In experiments on NpRh3 (Pm-3m), the volume is 16.41 Å³/atom (diffraction). Calculations on NpRh<sub>3</sub> in R-3m with HISS (remark: doubtful) yield a volume of 16.3 Å³/atom.